| crystal | symmetry | system | measured | theory | remark | result |
|---|---|---|---|---|---|---|
| Tl2TiFCl4 | P4/mmm | - | - | DFT (PBEsol) | - | net magnetic moment 0.12 μB per atom |
| cubic Ni$_{3}$Ag | Pm$\bar{3}$m | - | - | EAM (force field) | without LO-TO splitting | highest zone-center phonon frequency 255 cm⁻¹ |
| Ag2HfS2Se | C2/m | -1% uniaxial strain along [010] | - | PET-OMat-S (machine-learned potential) | - | volume 23.6 Å³ per atom |
| monoclinic TaNbV$_{2}$GeSi | Pm | - | - | PET-OMat-S (machine-learned potential) | - | shear modulus (Hill average) 76.46 GPa; Young's modulus (Hill average) 201.8 GPa; Poisson's ratio (Hill average) 0.320; longitudinal speed of sound in a polycrystal 5.757 km/s; transverse speed of sound in a polycrystal 2.965 km/s; elastic Debye temperature 399.4 K |
| Zr12AlGaO2 | R-3 | +1% biaxial strain in the (0001) plane | - | DFT (r2SCAN) | - | strain normal to the (0001) plane -0.696 % |
| trigonal Hf$_{3}$Br$_{2}$Cl$_{4}$ | P3m1 | - | - | r2SCAN0 | - | calculated band gap 2.03 eV |
| hexagonal AuInO$_{2}$ | P6$_{3}$/mmc | - | - | optPBE-vdW | - | density of states within about 0.2 eV of the Fermi level 0.207 states/eV per atom |
| CsCl-type SrTe | Pm-3m | at 2 GPa | - | DFT (r2SCAN) | - | volume 32.4 Å³ per atom |
| Ni3Se4 | Fd-3m | - | Ni3Se4 (C2/m): band gap 0 eV (metallic, no gap) | hybrid DFT (HSE06) | - | calculated band gap 0.00 eV |
| monoclinic Ca$_{2}$NiN$_{2}$ | C2/m | - | - | PET-OMat-S (machine-learned potential) | - | bulk modulus 74 GPa |
| tetragonal Ti$_{4}$MnAg$_{3}$ | P4/mmm | - | - | MACE-MPA-0 (machine-learned potential) | - | volume 16.4 Å³ per atom |
| Cu4Ge2TeSSe4 | Cm | biaxially strained by -1% in the (010) plane | - | DFT (PBEsol) | - | energy relative to the unstrained cell 1.760 meV/atom; mean in-plane stress, positive in tension -1.257 GPa |
| TiCrIr6 | P-6m2 | - | - | OFR2 | - | volume 13.8 Å³ per atom |
| monoclinic Cd$_{2}$Al$_{3}$GaTe$_{8}$ | C2 | on the lattice of Mg2Al3GaTe8 | - | DFT (r2SCAN) | - | hole mass (harmonic mean over directions) 0.355 m_e |
| cubic barium silicide (BaSi$_{2}$) | P4$_{3}$32 | +0.75% biaxial strain in the (001) plane | unstrained BaSi2 (orthorhombic BaSi2 type, Pnma): density 3.68 g/cm³ | DFT (r2SCAN) | - | density 4.168 g/cm³; mean distance to the nearest neighbour 2.765 Å; shortest distance from Si to its first shell of neighbours 2.455 Å; longest distance from Si to its first shell of neighbours 2.462 Å; strain normal to the (001) plane -0.597 % |
| cubic LiCu$_{3}$ | Pm$\bar{3}$m | on the lattice of AuCu3 | - | OFR2 | - | density of states within about 0.2 eV of the Fermi level 0.337 states/eV per atom |
| rhombohedral Zr$_{2}$Mo$_{2}$C$_{3}$N | R$\bar{3}$m | - | - | DFT (r2SCAN) | - | formation energy -0.57 eV per atom |
| triclinic YSc$_{2}$GaN$_{4}$ | P1 | P1 order with 54% unlike pairs | - | r2SCANh | - | calculated band gap 1.63 eV |
| orthorhombic YZnAl | Imm2 | - | - | DFT (r2SCAN) | - | density 4.908 g/cm³; mean distance to the nearest neighbour 2.741 Å; lattice constant a 4.441 Å; lattice constant b 7.214 Å; lattice constant c 7.659 Å; mean distance from the Al site to its 3 nearest neighbours 2.574 Å |
| cubic Ni$_{2}$GeS$_{4}$ | Fd$\bar{3}$m | +3% biaxial strain in the (001) plane, other dimensions held | - | DFT (r2SCAN) | - | density of states within about 0.4 eV of the Fermi level 0.737 states/eV per atom; energy relative to the unstrained cell 17.60 meV/atom; mean in-plane stress, positive in tension 5.165 GPa |
| SrCl2 | Pnnm | - | SrCl2 (Fm-3m): band gap 7.5 eV | GW (G0W0 from PBE) | - | calculated band gap 8.00 eV |
| anatase hafnium dioxide | - | - | HfO2 (monoclinic, P21/c): formation enthalpy -1144.7 kJ/mol (298 K) | DFT (r2SCAN) | - | formation energy -3.90 eV per atom |
| LaPbBi2 | P4/mmm | - | - | r2SCAN+rVV10 | - | volume 30.7 Å³ per atom |
| cubic Ba$_{2}$MgSeO$_{6}$ | Fm$\bar{3}$m | +2.4% biaxial strain in the (001) plane | - | revTPSS | - | onset of strong absorption (10 per μm) 5.428 eV; reflectance at 589 nm 14.46 %; refractive index at 589 nm 2.200; extinction coefficient at 589 nm 0.220; refractive index at 193 nm 2.398; extinction coefficient at 193 nm 0.409 |
| Sc3Li4 | I4/mmm | - | - | BLYP | - | density of states within about 0.2 eV of the Fermi level 1.161 states/eV per atom |
| alpha-ditantalum carbide | P$\bar{3}$m1 | +3% biaxial strain in the (11-20) plane, other dimensions held | - | vdW-DF-C09 | - | density of states within about 0.2 eV of the Fermi level 0.249 states/eV per atom |
| Ti3InO | Cmcm | - | - | MACE-MPA-0 (machine-learned potential) | - | formation energy -1.18 eV per atom |
| Pt2S2SeTe | P1 | P1 order with 50% unlike pairs | - | r2SCAN+rVV10 | doubtful: it includes the strain energy of another functional's geometry | energy relative to the Cm order with 46% unlike pairs -1.578 meV/atom |
| Fe5Co3B8 | Cm | - | - | DFT (PBEsol) | - | calculated band gap 0.00 eV |
| defect chalcopyrite HgGa2Se4 | I-4 | +1% uniaxial strain along [001] | - | AM05 | - | mean electron effective mass 0.11 electron masses |
| hexagonal Ba$_{2}$PtNiSb$_{2}$ | P$\bar{6}$m2 | - | - | DFT (PBEsol) | - | lattice constant a 4.465 Å; lattice constant c 9.761 Å; density 7.606 g/cm³; mean distance to the nearest neighbour 2.898 Å |
| monoclinic La$_{2}$Hf$_{2}$SiO$_{9}$ | C2/m | - | - | HLE16 | doubtful | hole mass (harmonic mean over directions) 3.292 m_e |